Computed values

Formula, Space group, Case, Theory, Remark, Result, experimental value
Y2Pt4In3, P-3m1, -, DFT-LDA, -, theoretical E_gap 0.00 eV, -
intermetallic Ni2AgIn2, "P3m1, trigonal", -, DFT (PBEsol), without LO-TO splitting, top zone-centre optical mode 236 cm^-1, -
yttrium thallium carbide (Y3TlC), "Pm-3m, cubic", in the unit cell of Sc3TlC, PET-OMat-S (machine-learned potential), -, polycrystalline longitudinal elastic wave velocity vl 5.938 km/s; transverse sound velocity vt of the polycrystalline aggregate 3.406 km/s; ΘD (elastic) 422.8 K, -
L12 ScIr3, Pm-3m, at 2 GPa, DFT (PBEsol), -, elastic tensor component C44 190.1 GPa; Hill-averaged Poisson ratio 0.299; polycrystalline longitudinal elastic wave velocity vl 5.116 km/s; transverse sound velocity vt of the polycrystalline aggregate 2.738 km/s; ΘD (elastic) 371.5 K, -
Mg2In2S3Te2, "P-3m1, trigonal", -, BEEF-vdW, -, atomic volume 28.1 Å³/atom, -
sodium silver tantalum nitride (NaAgTa2N4), "P1, triclinic", at 4 gigapascals, DFT (r2SCAN), -, theoretical smallest direct gap 2.160 eV, -
zirconium cobalt germanide (ZrCoGe2), "P4/nmm, tetragonal", -, SCAN, -, DOS near EF (about ±0.2 eV) 0.442 states/eV per atom, -
Ba2Na4Sn2SeS5Te2, "Cm, monoclinic", -, DFT (PBEsol), -, D_calc 4.209 g/cm^3; average nearest-neighbor distance ⟨dNN⟩ 2.657 angstrom; a-axis lattice constant 11.00 angstrom; unit-cell parameter b 9.665 angstrom; lattice constant c 8.150 angstrom; interaxial angle β in the conventional cell 90.45 deg, -
titanium niobium oxide (TiNbO4), "I-4m2, tetragonal", -, DFT (r2SCAN), -, ΔHf -3.07 eV atom⁻¹, -
alpha-carbon tetrafluoride, "C2/c, monoclinic", -, DFT-LDA, -, atomic volume 11.0 Å³/atom, volume = 13.28 Å³/atom (diffraction)
GaSF, "P3m1, trigonal", at 1 gigapascals, MACE-MPA-0+D3(BJ) (machine-learned potential), -, atomic volume 19.7 Å³/atom, -
intermetallic MoCo2Ni, "P4/mmm, tetragonal", -, vdW-DF-C09, -, ΔHf -0.05 eV atom⁻¹, -